Calculated properties

Within PET-OMat-S (machine-learned potential), Ag2PdSn in P4/nmm is found to have a shear modulus (Hill average) of 12.81 GPa, a Young's modulus (Hill average) of 36.59 GPa, an elastic constant C11 of 119.1 GPa, an elastic constant C12 of 57.15 GPa, an elastic constant C13 of 85.31 GPa and an elastic constant C33 of 84.86 GPa.
Within PBEsol, PbAl2TiO6 in No. 123 is found to have a volume of 10.0 Å³ per atom.
Within r2SCAN, ordered W0.5Mo1.5N in No. 115 (P-4m2 ordering, 33% unlike pairs) is found to have a density of states within about 0.4 eV of the Fermi level of 0.601 states/eV per atom and an energy relative to the Pmm2 order of 0.873 meV/atom.
InGaAl2O6 in No. 8 ((010) biaxial strain, ε∥ = +4.5%, ε⊥ = 0) was studied in PBEsol, where its computed band gap equals 2.07 eV.
Experiment gives unstrained SiC (21R, R3m) a = 3.073, c = 52.78 Å. Experiment gives unstrained SiC (hexagonal, P63mc) a density of 3.17 g/cm³ (single crystal). 21R-carborundum (ε_biax = +2% in the (0001) plane) was studied in PBEsol, where its lattice constant a equals 3.142 Å, its lattice constant c equals 52.68 Å, its density equals 3.104 g/cm³, its mean distance to the nearest neighbour equals 1.895 Å, its shortest distance from Si to its first shell of neighbours equals 1.893 Å and its longest distance from Si to its first shell of neighbours equals 1.917 Å.
Experiment gives Ta2O5 (phase not stated) at ambient pressure a band gap of 4.2 eV (300 K). ditantalum pentoxide in No. 25 (pressurized to 20 GPa) was studied in GLLB-SC, where its computed band gap equals 4.56 eV.
Ir2WTiO8 in No. 6 was studied in revTPSS, where its volume equals 11.0 Å³ per atom.
vanadium(IV) sulfide in No. 164 was studied in PBE+D3(BJ), where its volume equals 16.0 Å³ per atom.
Hf2NbTi2C5 in No. 160 (ε_biax = -0.75% in the (0001) plane) was studied in PBE, where its strain normal to the (0001) plane equals 0.414 %.
Within PBE, In3Al2NSb4 in No. 160 is found to have a density of states within about 0.2 eV of the Fermi level of 0.173 states/eV per atom.
Within PBE+U, CaCrTaO5 in No. 15 is found to have a net moment of 0.00 μB per atom.
Within LDA, ordered Ti0.5Zr0.5S2 in No. 164 ((0001) biaxial strain, ε∥ = +2.4%, ε⊥ = 0) is found to have an energy relative to the unstrained cell of 11.85 meV/atom and a mean in-plane stress, positive in tension of 3.960 GPa.
Within LDA, Mo2SSe3 in P-6m2 is found to have a hole mass (harmonic mean over directions) of 1.031 m_e.
GeSiCSn in Pmm2 was studied in PBEsol, where its volume equals 17.8 Å³ per atom.
Ga8Te3Se3S2 in No. 6 was studied in PBE+D3 (remark: doubtful: it includes the strain energy of another functional's geometry), where its energy of formation equals -0.51 eV per atom.
A sheet of HgPSe2S was studied in r2SCAN, where its hole mass (harmonic mean over directions) equals 0.436 m_e.
Within PBE, NaBiSn2O6 in No. 99 is found to have a mean electron mass of 0.26 electron masses.
Au3PTe4 in I-42m (on the lattice of Cu3PTe4) was studied in PBEsol, where its density of states within about 0.2 eV of the Fermi level equals 0.188 states/eV per atom.
Within PBEsol, stannite Cu2HgSiTe4 is found to have a volume of 27.4 Å³ per atom.
Within r2SCAN+D3(BJ), zinc aluminate spinel is found to have a mean electron mass of 0.37 electron masses.
Within PBEsol, PtSeTe in No. 156 is found to have a volume of 21.8 Å³ per atom.
Within PET-OMat-S (machine-learned potential), Ti3CuAl2 in No. 10 (applied [001]–[010] shear of +2.25%) is found to have an energy relative to the unstrained cell of 1.331 meV/atom and a shear stress of 1.232 GPa.
AgS in No. 216 was studied in PBEsol, where its density equals 5.343 g/cm³, its mean distance to the nearest neighbour equals 2.417 Å, its lattice constant a equals 5.582 Å and its mean distance from the S site to its 4 nearest neighbours equals 2.417 Å.
ordered Ga0.8Al0.2P in No. 160 was studied in PBEsol, where its bulk modulus equals 85 GPa.
Within PBE, Ti4InAlC2 in P-6m2 (+3% biaxial strain in the (0001) plane, other dimensions held) is found to have a density of states within about 0.2 eV of the Fermi level of 0.336 states/eV per atom, an energy relative to the unstrained cell of 27.32 meV/atom and a mean in-plane stress, positive in tension of 9.385 GPa.
When Mg0.5Cd0.5Ag (Fm-3m) is measured, a = 6.639 Å (diffraction). ordered Mg0.5Cd0.5Ag in No. 225 was studied in PBE, where its lattice constant a equals 6.717 Å, its density equals 7.725 g/cm³ and its mean distance to the nearest neighbour equals 2.909 Å.
In3Ga2P3As2 in Imm2 (+1.5% biaxial strain in the (010) plane, other dimensions held) was studied in HSE06, where its computed band gap equals 1.14 eV.
TiTa in Cmmm was studied in revPBE, where its density of states at the Fermi level equals 1.871 states/eV per atom and its mean Fermi velocity equals 3.429 10⁵ m/s.
Ge4InBi3Te10 in Pm was studied in LAK (remark: doubtful: it includes the strain energy of another functional's geometry), where its energy of formation equals -0.05 eV per atom.
Within GW (G0W0@PBE), ScBiO3 in No. 161 is found to have a computed band gap of 4.05 eV.
H-phase Ti2CS (pressurized to 4 GPa) was studied in LDA, where its density of states within about 0.2 eV of the Fermi level equals 0.237 states/eV per atom.
Within PBE+D4, InGa2AlO6 in Cm is found to have a mean electron mass of 0.23 electron masses.